Simulation summary

PBEsol predicts that SiWO5 in No. 6 (+0.5% (001) biaxial strain) has a volume of 13.6 Å³ per atom. MACE-MPA-0 (machine-learned potential) gives Ni3Ag2 in No. 166 a volume of 13.8 Å³ per atom. Experimentally, BeO (P63mc) has a volume of 6.90 Å³/atom (diffraction). PBEsol+D3(BJ) predicts that wurtzite BeO has a volume of 6.8 Å³ per atom. PBE gives Ti2V2Si3Pd in No. 6 (+1% axial strain in the [001] direction) a volume of 14.8 Å³ per atom. vdW-DF-cx gives BiAsTe2 in No. 156 a volume of 30.9 Å³ per atom. AM05 gives SnTiSr2O6 in No. 123 a volume of 12.8 Å³ per atom. PET-OMat-S (machine-learned potential) gives SnSi4CGe4 in No. 160 (at 3 gigapascals) a volume of 20.0 Å³ per atom. In the lab, unstrained Fe2O3 (R-3c) shows a volume of 10.04 Å³/atom (diffraction). rigid-ion Morse (force field) predicts that alpha-Fe2O3 (+4.5% (0001) biaxial strain) has a volume of 10.0 Å³ per atom. PBE+D3(BJ) predicts that ReNbS2Se2 in No. 160 has a volume of 18.6 Å³ per atom. Experimentally, GaP (F-43m) has a volume of 20.24 Å³/atom (diffraction). PBE gives wurtzite GaP in P63mc a volume of 21.3 Å³ per atom. optB88-vdW gives MoZrC2 in No. 166 (-2.4% axial strain in the [0001] direction) a volume of 11.4 Å³ per atom. r2SCAN gives Ta3Si4C5Ge2 in No. 8 a volume of 13.7 Å³ per atom.